DFT results

Within DFT-LDA, CdCrSn (P4/nmm) is found to have a DOS near EF (about ±0.4 eV) of 0.629 states/eV per atom and a maximum spin magnetic moment on a single atom of 3.610 μB. Within MACE-MPA-0 (machine-learned potential), Ge1 O2 Sr1 (Pmmn, orthorhombic) (remark: doubtful: it relaxed to a cell whose proportions differ from the given one's by over 8%) is found to have a mean atomic volume of 21.4 Å3/atom. Within r2SCAN+SOC, B-Ta2O5 (C2/c) is found to have a mean atomic volume of 12.0 Å3/atom. In experiments on Ta2O5 (Pmmm), the volume is 12.73 Å³/atom (diffraction). Within SevenNet-0 (machine-learned potential), Co1 Pb2 (I4/mcm, tetragonal) is found to have a bulk modulus K of 70 GPa. Within optB88-vdW, Ag5 Pt3 (R3̄m, rhombohedral) (remark: doubtful) is found to have a DOS near EF (about ±0.2 eV) of 0.377 states/eV per atom. Within MACE-MPA-0 (machine-learned potential), CsCl-type IrAl ((110) plane strained biaxially by +2.25%) is found to have a mean atomic volume of 14.0 Å3/atom. Within DD-RSH-CAM, Br2 I4 Ir1 Li1 Rb2 (C2/m, monoclinic) is found to have a calculated Eg of 3.81 eV. Within HSE06 hybrid DFT, Fr2PdPtH4 (Amm2) is found to have a mean atomic volume of 23.4 Å3/atom. Ag1 Au1 Br6 (R3̄, rhombohedral) was studied in HSE06 hybrid DFT, where its average nearest-neighbor distance equals 2.548 Å, its unit cell dimension a equals 6.771 Å, its unit cell dimension c equals 17.93 Å and its ⟨dNN⟩ (Br site, 2-fold coordination) equals 2.667 Å. F6 Na1 Rh1 (R3̄, rhombohedral) ((0001) plane strained biaxially by -2.4%) was studied in SevenNet-0 (machine-learned potential) (remark: doubtful: it relaxed to a cell whose proportions differ from the given one's by over 8%; without LO-TO splitting), where its highest optical phonon frequency at Γ equals 603 cm^-1. Bi1 O2 (C2/c, monoclinic) (ε_[100] = -0.8%, uniaxial) was studied in vdW-DF3-opt2, where its calculated minimum direct energy gap equals 1.231 eV. Experiment gives unstrained Bi1 O2 (C2/c) a band gap of 2.0 eV (powder). Ge1 O4 Si1 (Cmmm, orthorhombic) was studied in DFT (PBEsol) (remark: without LO-TO splitting), where its highest optical phonon frequency at Γ equals 879 cm^-1. Within DFT (PBEsol), Lu1 S4 V1 (C2/c, monoclinic) (lattice fixed to that of LuNbS₄) is found to have a frequency of the lowest Γ-point optical mode (negative values denote imaginary frequencies) of 26.44 cm^-1. 1T-TiSe₂ (+1.5% shear deformation between [11̄00] and [0001]) was studied in HSE06+D3(BJ), where its DOS near EF (about ±0.2 eV) equals 0.102 states/eV per atom. Within r2SCAN meta-GGA, Ba1 Hf3 O9 Sr2 (P4/mmm, tetragonal) is found to have a calculated Eg of 4.28 eV. Within PET-MAD-S 1.6 (machine-learned potential), As2 Ga5 P1 Sb2 (R3m, rhombohedral) is found to have a bulk modulus K of 59 GPa.